Simulation summary

At the PBE level, Ba2CaSn3O9 [P4/mmm] shows an E_form of -2.14 eV per atom. At the PBEsol level, Li2InHg [Fm-3m] (at 2 GPa) (remark: doubtful) shows an avg. Fermi velocity vF of 12.97 10⁵ m/s. At the PBEsol level, Al2SnO5 [Cmcm] (+1.6% biaxial strain in the (001) plane, other dimensions held) shows an average nearest-neighbor distance ⟨dNN⟩ of 1.912 angstrom, a minimum first-shell distance around Sn of 1.990 angstrom and a largest Sn–ligand distance in the first coordination shell of 2.199 angstrom. According to B3LYP, ordered YScAl₀.₅In₁.₅N₄ [No. 3] (uniaxially strained by +1.5% along [001], zero transverse strain) has a calculated min. direct gap of 2.407 eV. At the LDA level, BaSrTiSnO6 [Pmm2] shows an E_form of -3.04 eV per atom. According to SevenNet-l3i5 (machine-learned potential), HfSi3C2Ge2 [Pm] has a volume per atom of 16.4 Å³/atom. According to PBEsol, GeSi3O8 [C2] (-1.2% uniaxial strain along [010]) has a strain energy per atom of 0.502 meV per atom and a longitudinal stress in uniaxial tension (+) or compression (−) of -0.527 GPa. At the HSE06 level, an atomically thin sheet of SnSe₂ (in-plane strain: +3%, biaxial) shows an EA of 5.15 eV. At the MACE-MPA-0 (machine-learned potential) level, SnGe₅ [No. 156] shows a volume per atom of 25.2 Å³/atom. According to PBEsol, δ-MoN [P63mc] (-3% uniaxial strain along [1-100], other dimensions held) (remark: doubtful: the cells may differ in a second way, such as a distortion that only some of them made, so their differences needn't come from the stated change) has a DOS within ~0.4 eV of EF of 0.417 states/eV per atom, a strain energy per atom of 18.12 meV per atom and a longitudinal stress in uniaxial tension (+) or compression (−) of -18.97 GPa. According to SevenNet-l3i5 (machine-learned potential), NbTaVC₃ [No. 107] has a volume per atom of 10.7 Å³/atom. According to LAK, a sheet of HSnPS3 has a calculated min. direct gap of 2.716 eV. At the LDA level, InAgHf₂ [No. 99] shows a DOS within ~0.2 eV of EF of 0.661 states/eV per atom and an avg. Fermi velocity vF of 3.592 10⁵ m/s. At the PBEsol level, HfN [P63/mmc] (remark: doubtful) shows an avg. Fermi velocity vF of 6.589 10⁵ m/s. At the PBE level, InSc₃Y₃N₇ [No. 160] (uniaxial [0001] strain of -1.5%) shows an average electron effective mass of 0.34 m0. At the LDA level, B1 InN (uniaxial [001] strain of -0.75%) (remark: without LO-TO splitting) shows a highest optical phonon frequency at Γ of 308 cm^-1. Experiment gives InN (F-43m) a highest zone-centre phonon of 457 cm⁻¹ (film, Raman scattering). According to PBEsol, Ga₂Cd₃O₆ [No. 160] (uniaxial [112̄0] strain of +3%) has a volume per atom of 13.3 Å³/atom. According to LAK, SnMn₃N [No. 115] has a net spin moment of 0.00 Bohr magnetons per atom. In the lab, SnMn3N (perovskite, Pm-3m) shows a saturation moment per atom of 0.396 μB (ferromagnetic, per Mn atom). According to PBEsol, AlRbO₂ [No. 227] (-0.8% equibiaxial strain in (111)) has a strain energy per atom of 1.552 meV per atom and a direction-averaged in-plane stress σip (positive for tension) of -1.768 GPa. According to rSCAN, ordered GeS₀.₂₅Se₀.₅Te₀.₂₅ [No. 6] (remark: doubtful: it includes the strain energy of another functional's geometry) has an E_form of -0.14 eV per atom. According to MACE-MPA-0 (machine-learned potential), Mn₃Cs₂N₂Se [No. 191] (remark: not the ground state) has an elastic stiffness constant C11 of 58.17 GPa, an elastic stiffness constant C12 of 55.50 GPa, an elastic stiffness constant C13 of 5.60 GPa, an elastic stiffness constant C33 of 20.43 GPa and an elastic stiffness constant C44 of -4.00 GPa. According to PBE, CuCo₂Ru [No. 8] (-1.5% equibiaxial strain in (100)) has a largest Cu–ligand distance in the first coordination shell of 2.650 angstrom. According to PW91, ZnPbS₂ [No. 166] has a calculated min. direct gap of 0.875 eV. At the PBEsol level, SnWO5 [Pmc21] (+1% uniaxial strain along [001]) shows a lowest optical phonon frequency at Γ (imaginary shown as negative) of 37.44 cm^-1, a ⟨ε∞⟩ of 3.846 and a long-wavelength index of refraction (isotropic average) of 1.961.